At the GGA-PBEsol level, the rubidium yttrium bismuth hydride RbYBiH [R3m, #160] shows a Hill-averaged shear modulus GH of 5.97 GPa, a Hill-averaged Young's modulus of 15.99 GPa, a c11 of 25.48 GPa, a c12 of 15.65 GPa and a c13 of 10.48 GPa.

At the r²SCAN level, Sn6GeSi5 [P3m1] shows a unit cell dimension a of 4.236 Å, a c of 21.14 Å, a ρ of 4.678 g/cm^3 and a mean nearest-neighbour distance of 2.542 Å.

At the r²SCAN level, Sr2BiI [R-3m] shows a formation energy of -1.54 eV/atom.

At the MS-PBEl level, HfRh₅ intermetallic [Cmmm, #65] (-1.5% biaxial strain in the (100) plane) shows a D(E) averaged from about 0.2 eV below to about 0.2 eV above EF of 1.033 states/eV per atom.

According to r2SCAN+D3(BJ), C2H4O2SSe [Pc] (-1% uniaxial strain along [010]) has a cell volume per atom of 11.4 Å³/atom. Experiment gives unstrained C2H4O2SSe (Pc) a volume of 11.87 Å³/atom (173 K, diffraction).

According to MACE-MPA-0 (machine-learned potential), Ti3CoPt2Si3 [P3m1] has a formation energy of -0.45 eV/atom.

At the HSE06 level, Hg₂GeSe₄ [I-42m, #121] shows a strong-absorption edge at α = 10 × 10⁴ cm⁻¹ of 2.610 eV, a reflectance (589 nm) of 24.89 %, a refractive index n (λ = 589 nm) of 2.971, a k at 589 nm of 0.229, a refractive index n (λ = 193 nm) of 2.156 and a k at 193 nm of 1.606.

According to rev-vdW-DF2, LaHAt₂ [R3m, #160] (on the lattice of LaFAt2) has a c33 of 19.87 GPa, a c44 of 5.13 GPa and a Poisson's ratio (Voigt–Reuss–Hill average) of 0.225.

At the PBEsol+DMFT level, Ti2Ta2CoAl7 [Imm2] (-1.5% biaxial strain in the (001) plane) shows a highest long-lived on-site d-electron moment in the paramagnetic (PM) phase of 0.368 Bohr magnetons, a largest instantaneous d-shell magnetic moment of 1.634 Bohr magnetons and a quasiparticle mass renormalization of 1.268.

According to HSE06, AlO [Imm2] (-3% biaxial strain in the (010) plane, other dimensions held) has a mean nearest-neighbour distance of 1.778 Å, a d_min(Al–first shell) of 1.778 Å and a longest Al bond length in the first coordination shell of 1.780 Å.

According to MACE-MPA-0 (machine-learned potential), SiBi₃O₇ [C222₁, #20] has a cell volume per atom of 13.8 Å³/atom.

According to HSE06, the lead indium nitride PbInN [P4/nmm, #129] has a theoretical E_gap of 0.00 eV.

According to GGA-PBEsol, MnCu₃Al₂ intermetallic [P4/mmm, #123] (remark: not the ground state) has a formation energy of -0.08 eV/atom.

According to r²SCAN, SC16 AlAs (on the lattice of GaAs) has a Hill-averaged shear modulus GH of 50.61 GPa, a Hill-averaged Young's modulus of 123.8 GPa, a c11 of 139.3 GPa, a c12 of 42.11 GPa and a c44 of 51.98 GPa. In experiments on unstrained AlAs (F-43m), the shear modulus is 42.4 GPa and the Young's modulus is 116 GPa.

At the GGA-PBEsol level, Ba₂IrNiZn₆ intermetallic [R-3m, #166] (+2% uniaxial strain along [1-100], other dimensions held) shows a D(E) averaged from about 0.2 eV below to about 0.2 eV above EF of 0.438 states/eV per atom, an energy relative to the unstrained structure of 2.494 meV/atom and an axial stress under uniaxial loading (tensile positive) of 1.937 GPa.

At the SCAN level, Al2TeO6 [P-31m] (+3% biaxial strain in the (11-20) plane) shows a theoretical E_gap of 1.91 eV.

At the HSE06 level, the iridium copper nitride IrCuN₄ [Cmmm, #65] shows a cell volume per atom of 10.1 Å³/atom.

According to r²SCAN, Ni₂MnFe intermetallic [Pmm2, #25] (remark: doubtful: it includes the strain energy of another functional's geometry) has a formation energy of -0.01 eV/atom.

At the r²SCAN level, GeMg4O5 [I4/mmm] (at 10 GPa) (remark: doubtful) shows a reflectance (589 nm) of 14.65 % and a k at 589 nm of 0.515.

At the PET-OMAD-S (machine-learned potential) level, the yttrium tin telluride Y₂SnTe₄ [P1, #1] (P1 order) shows a Hill-averaged shear modulus GH of 16.34 GPa, a Hill-averaged Young's modulus of 41.79 GPa, a highest Γ-point phonon frequency of the simulation cell of 185.3 cm^-1, a total-energy difference E − E(ordered C2/m) of -3.677 meV/atom, a Poisson's ratio (Voigt–Reuss–Hill average) of 0.279 and a polycrystalline P-wave velocity of 3.062 km s⁻¹.

At the r²SCAN level, TaTi3P4 [C2] (at 4 GPa) shows a cell volume per atom of 15.2 Å³/atom.

At the LDA level, the platinum palladium arsenide PtPd₅As [P4/mmm, #123] (+1.5% biaxial strain in the (001) plane) shows a D(E) averaged from about 0.2 eV below to about 0.2 eV above EF of 0.752 states/eV per atom, an energy relative to the unstrained structure of 4.140 meV/atom and a mean in-plane stress (negative in compression) of 2.885 GPa.

At the r2SCAN+rVV10 level, Sc₄SeS₂ [R-3m, #166] shows a c33 of 153.1 GPa, a c44 of 46.38 GPa and a Poisson's ratio (Voigt–Reuss–Hill average) of 0.276.

At the GGA-PBEsol level, the cesium indium cadmium chloride CsInCdCl₆ [P312, #149] shows a compression modulus of 17 GPa.

At the N12 level, SiCoGe [Pnma, #62] shows a D(E) averaged from about 0.4 eV below to about 0.4 eV above EF of 0.569 states/eV per atom.

At the DD-r2SCANH level, BiGaTeO₆ [P312, #149] shows a theoretical minimum direct band gap of 4.507 eV. When it is measured, the band gap is 3.49 eV (298 K, UV-vis diffuse reflectance).

According to GGA-PBEsol, the zirconium iron antimonide ZrFe₂Sb [P6₃/mmc, #194] (remark: not the ground state) has a D(E) averaged from about 0.2 eV below to about 0.2 eV above EF of 0.876 states/eV per atom, a spin polarisation near the Fermi level of -22.63 %, a Hill-averaged shear modulus GH of 74.98 GPa, a Hill-averaged Young's modulus of 193.8 GPa, a c11 of 269.1 GPa and a c12 of 111.2 GPa.

According to LAK, In₄GeBi₂Te [I-42m, #121] has a theoretical E_gap of 0.00 eV.

According to GGA-PBEsol, FeNb2Ga2 [P4/mbm] has a theoretical E_gap of 0.00 eV.

According to r²SCAN, Ti₆IrPd intermetallic [Pm-3, #200] has a unit cell dimension a of 5.023 Å, a ρ of 7.675 g/cm^3 and a mean nearest-neighbour distance of 2.568 Å.

At the r²SCAN level, Ti₂NbMo₃ intermetallic [R-3m, #166] shows a ρ of 7.655 g/cm^3, a mean nearest-neighbour distance of 2.772 Å, a unit cell dimension a of 5.228 Å, a c of 13.10 Å and an average of the 16 shortest interatomic distances from the Ti site of 3.123 Å.

At the HSE06 level, Ce₃Ni₂B₂N₃ [I4/mmm, #139] (+1% biaxial strain in the (001) plane, other dimensions held) shows a theoretical E_gap of 0.00 eV.